Formula	Space group	experiment	Functional	Volume per atom [Å3/atom]
CoInO2(TeO3)	P2_1/c, monoclinic	-	r2SCAN+U+rVV10	12
InSi6	P-3m1, trigonal	-	r2SCAN	21
Ta3V	Immm, orthorhombic	-	r2SCAN	17
Ni3CuGaGe3	Pm, monoclinic	-	r2SCAN+rVV10	13
NbMn	Pm-3m, cubic	-	r2SCAN	14
PtTe	P6_3/mmc, hexagonal	volume = 19.93 Å³/atom (diffraction)	r2SCAN+rVV10	22
SbSiTe4	P-3, trigonal	-	r2SCAN+rVV10	32
HfNi4As4	I4/mmm, tetragonal	-	r2SCAN+rVV10	16